DFT results

Au$_3$Cu$_5$Sb$_8$ (P-3m1), under biaxial strain of +2% in the (0001) plane by MACE-MPA-0 (machine-learned potential) -> mean atomic volume 22.2 Å3/atom
CdGe$_2$SnO$_5$ (P3m1), in the MgGe$_2$SnO$_5$ lattice by rev-vdW-DF2 -> density of electronic states g(E) within roughly 0.2 eV on either side of the Fermi level 0.120 states/eV per atom
CdZnS$_2$ (P3m1), under biaxial strain of -1.5% in the (0001) plane by DFT-r2SCAN -> frequency of the lowest Γ-point optical mode (negative values denote imaginary frequencies) 28.24 1/cm, average electronic part of the relative permittivity 5.514, long-wavelength index of refraction (isotropic average) 2.348
CdCu$_3$SnSiO$_8$ (R3m) by PET-OMat-S (machine-learned potential) -> mean atomic volume 11.7 Å3/atom
Ge$_2$V$_2$Te$_5$ (P-3m1), P-3m1-type order, 29% pairs of dissimilar atoms by vdW-DF-C09 -> net magnetic moment μ 0.45 μB/atom
Pb$_4$S$_3$Se (Cmmm) by HSE06@PBE -> calculated lowest direct bandgap 0.566 eV
Ga$_2$AlB$_3$N$_6$ (Amm2) by PET-MAD-S 1.6+D3(BJ) (machine-learned potential) -> frequency of the lowest Γ-point optical mode (negative values denote imaginary frequencies) -144.3 1/cm
ZrSiS (P4/nmm) by r2SCAN+rVV10 (remark: doubtful: it includes the strain energy of another functional's geometry) -> ΔE$_f$ -1.43 eV per atom
Ca2ZrTiO6 (I4/m) by DFT-PBE -> theoretical density 4.216 g/cm³, average nearest-neighbor distance ⟨d$_{NN}$⟩ 2.078 Å, a-axis lattice constant 5.554 Å, lattice constant c 8.050 Å, Ca-site bond length averaged over the 12 nearest neighbours 2.818 Å
Al2AsSb (P3m1) by MACE-MPA-0 (machine-learned potential) -> mean atomic volume 26.4 Å3/atom
HfNb4N5 (I4/mmm), +0.75% uniaxial strain along [001] by DFT-PBE -> mean atomic volume 11.1 Å3/atom
Cs$_2$LiVS$_4$ (Fddd), [010] axis strained uniaxially by -1.2% by DFT-PBEsol -> mean atomic volume 29.6 Å3/atom [measured: unstrained Cs2LiVS4 (Fddd): volume = 29.98 Å³/atom (diffraction)]
TaVMoO$_8$ (Cm), [001] axis strained uniaxially by -2% by r2SCAN+rVV10 -> conduction-band effective mass 1.17 mₑ
Hf2ZrSe4Te2 (P3m1) by rev-vdW-DF2 -> calculated VBM–CBM gap 0.00 eV
In6N5As (Cm) by DFT-PBEsol -> density of electronic states g(E) within roughly 0.4 eV on either side of the Fermi level 0.064 states/eV per atom
Ga$_3$PAs$_2$ (P3m1) by DFT-PBEsol -> conduction-band effective mass 0.13 mₑ
Co$_4$NiSi$_{10}$ (R-3m), under biaxial strain of +2.4% in the (10-10) plane by DFT (LDA) -> mean atomic volume 12.6 Å3/atom
Zr$_3$Cu (Pm-3m) by revPBE -> density of electronic states g(E) within roughly 0.2 eV on either side of the Fermi level 1.300 states/eV per atom, mean Fermi velocity ⟨v$_F$⟩ 2.726 10⁵ m/s
BaLiTeF (P4/nmm) by DFT-PBEsol -> theoretical density 5.072 g/cm³, average nearest-neighbor distance ⟨d$_{NN}$⟩ 2.705 Å, a-axis lattice constant 4.458 Å, lattice constant c 9.582 Å, Li-site bond length averaged over the 4 nearest neighbours 2.772 Å
Pb2OS (P-4m2) by LAK -> conduction-band effective mass 0.17 mₑ
InTlS$_2$-III (P6$_3$/mmc) by B3LYP -> calculated VBM–CBM gap 1.38 eV [measured: InTlS2 (layered, C2/c): band gap = 2.28 eV (fundamental absorption edge)]
tetragonal BiOBr (P4/nmm) by PBE+D3(BJ) -> theoretical density 8.059 g/cm³, average nearest-neighbor distance ⟨d$_{NN}$⟩ 2.620 Å, a-axis lattice constant 3.937 Å, lattice constant c 8.108 Å, Br-site bond length averaged over the 17 nearest neighbours 3.599 Å [measured: density = 8.082 g/cm³ (tetragonal, E0_1 type), a = 3.929, c = 8.115 Å (powder XRD)]
CdAs (Fm-3m) by DFT-r2SCAN -> density of electronic states g(E) within roughly 0.2 eV on either side of the Fermi level 0.540 states/eV per atom, mean Fermi velocity ⟨v$_F$⟩ 8.995 10⁵ m/s, energy per atom referenced to the Pbca structure 222.4 meV per atom
GaAlSb$_2$ (P3m1), under biaxial strain of -0.5% in the (10-10) plane by PET-OMAD-S (machine-learned potential) (remark: without LO-TO splitting) -> highest phonon wavenumber at q = 0 (without LO–TO splitting) 328 1/cm
PbCl$_2$, 2D sheet, biaxial in-plane strain ε = +1.5% by DFT-HSE06 -> ionization potential (IP) 7.88 eV
Ge$_3$Si (P3m1), +2.4% equibiaxial strain in (0001), other strain components zero by MACE-MPA-0 (machine-learned potential) -> E(ε) − E(0) 14.43 meV per atom, ⟨σ$_∥$⟩ (tension positive) 3.994 GPa
In$_2$GaAlO$_6$ (Cm) by DFT (LDA) -> mean atomic volume 11.0 Å3/atom
CoPtNi (P3m1) by DFT-PBEsol -> mean atomic volume 12.3 Å3/atom
K$_2$TeBrF$_6$ (Fm-3m), under 4 GPa pressure by DFT-r2SCAN -> a-axis lattice constant 9.321 Å, theoretical density 3.279 g/cm³, average nearest-neighbor distance ⟨d$_{NN}$⟩ 2.323 Å, smallest first-neighbour distance of potassium 3.313 Å, maximum first-shell bond length around potassium 3.313 Å, volumetric change -14.26 %
WMoO4 (Cm), at 2 GPa by PBE+D3(BJ) -> a-axis lattice constant 9.835 Å, cell parameter along the b axis 2.818 Å, lattice constant c 4.881 Å, theoretical density 8.559 g/cm³, average nearest-neighbor distance ⟨d$_{NN}$⟩ 2.032 Å, smallest first-neighbour distance of molybdenum 2.041 Å
CaOsO$_2$Te (P4/mmm) by SevenNet-0 (machine-learned potential) -> frequency of the lowest Γ-point optical mode (negative values denote imaginary frequencies) -201.7 1/cm
hcp Cd by PBE+D3(BJ) -> density of electronic states g(E) within roughly 0.2 eV on either side of the Fermi level 0.226 states/eV per atom, mean Fermi velocity ⟨v$_F$⟩ 14.01 10⁵ m/s